Hf6GaAl (space group P-6m2) was studied in v2-sregTM, where its calculated band gap equals 0.0 eV.
TaWTiS6 (space group Cm) was studied in r2SCAN+D3(BJ), where its energy of formation equals -1.2 eV/atom.
Within r2SCAN+D3(BJ), monoclinic L-histidine (C6H9N3O2) is found to have a hole mass (harmonic mean over directions) of 3.073 m_e.
In3AlO (space group Pm-3m) was studied in PBEsol, where its density of states within about 0.2 eV of the Fermi level equals 0.590 states/eV per atom, its elastic constant C11 equals 57.32 GPa, its elastic constant C12 equals 56.97 GPa and its elastic constant C44 equals -7.28 GPa.
Within MS1, CdCuO2 (space group I-42d) (remark: doubtful: it includes the strain energy of another functional's geometry) is found to have an energy of formation of -0.7 eV/atom.
EuOBr (europium oxybromide) (space group P4/nmm) (uniaxial strain ε = +1.6% along [001]) was studied in MGGAC, where its net moment equals 2.0 μB/atom.
Within PBEsol, ScSnN (space group P-6m2) is found to have a density of states within about 0.2 eV of the Fermi level of 0.251 states/eV per atom.
CaAgTeCl (space group R-3m) was studied in LDA, where its mean electron mass equals 0.23 m_e.
Ag6BiSbO8 (space group R3) was studied in r2SCAN, where its volume equals 15 Å³/atom.
HgCoS2 (space group P63/mmc) (on the lattice of AuCoS2) was studied in LDA, where its density of states within about 0.2 eV of the Fermi level equals 0.470 states/eV per atom.
Within SCAN, YTaO4 (yttrium tantalate) (space group Cmc2_1) (uniaxial strain ε = +3% along [001]) is found to have a calculated band gap of 4.0 eV. Measurements on YTaO4 (phase not stated) find an optical gap of 5.1 eV (undoped, absorption and luminescence spectra).
Within HSE06, InGaAl6P8 (space group Cm) is found to have a volume of 21 Å³/atom.
Y2OS2 (space group P4/nmm) (using the Bi2OS2 cell parameters) was studied in rVV10, where its elastic constant C33 equals 97.03 GPa, its elastic constant C44 equals 3.77 GPa and its Poisson's ratio (Hill average) equals 0.349.
SrGa2 (strontium digallide) (space group P6/mmm) was studied in PBEsol, where its volume equals 25 Å³/atom.
Sr6AsP2At3 (space group C2/m) (uniaxial strain ε = -2% along [100]) was studied in r2SCAN, where its volume equals 36 Å³/atom.
Within rVV10, C6HCl2N3O6 (space group C2) is found to have a volume of 13 Å³/atom.
Within PET-OMat-S (machine-learned potential), YGa2AlN4 (space group C2/m) (remark: without LO-TO splitting) is found to have a top optical phonon of 661 cm-1.
Within r2SCAN+D3(BJ), Xe (xenon) (space group Im-3m) (under an applied pressure of 2 GPa) is found to have a calculated smallest direct gap of 7.130 eV. In experiments on Xe (Fm-3m) at ambient pressure, the band gap is 9.3 eV (exciton series limit in absorption and reflection).
Within HSE06, Ni3Fe (space group I4/mmm) (using the Ni3Sn cell parameters) is found to have a density of states within about 0.2 eV of the Fermi level of 0.314 states/eV per atom, a spin polarisation near the Fermi level of -27.36 % and a largest spin moment on one atom of 3.533 μB. In experiments on unstrained Ni3Fe (Cu3Au type, Pm-3m), the ordered moment is 2.97 μB (for Fe, ordered, neutron diffraction).
Within HSE06, TaPd (space group P4/nmm) is found to have a volume of 16 Å³/atom.
Within SevenNet-l3i5 (machine-learned potential), Ti (space group Fd-3m) is found to have a shear modulus (Hill average) of 14.87 GPa, a Young's modulus (Hill average) of 41.85 GPa, an elastic constant C11 of 93.86 GPa, an elastic constant C12 of 66.11 GPa, an elastic constant C44 of 15.57 GPa and a Poisson's ratio (Hill average) of 0.407. In the lab, Ti (P63/mmc) shows a shear modulus of 43.8 GPa (293 K), a Young's modulus of 116 GPa (ultrasonic pulse-echo) and a Poisson's ratio of 0.321 (293 K).
Mg3Ga2O6 (space group R3m) was studied in r2SCAN, where its energy of formation equals -2.5 eV/atom.
AlB2-type manganese diboride was studied in PBEsol, where its density of states within about 0.4 eV of the Fermi level equals 0.271 states/eV per atom and its largest spin moment on one atom equals 2.130 μB. Measurements on it find an ordered moment of 2.6 μB (powder, for Mn, neutron diffraction).
Within WC, Ta6CrMo5 (space group Immm) (biaxially strained by +3% in the (010) plane) is found to have a density of states within about 0.4 eV of the Fermi level of 0.839 states/eV per atom.